Calculated properties

Calculations on β-FeB (Pnma, #62) with r2SCAN yield a magnetic moment per atom of 0.9 Bohr magnetons per atom. Measurements on it find a saturation moment per atom of 0.55 μB (beta-FeB type, 4 K, magnetometry).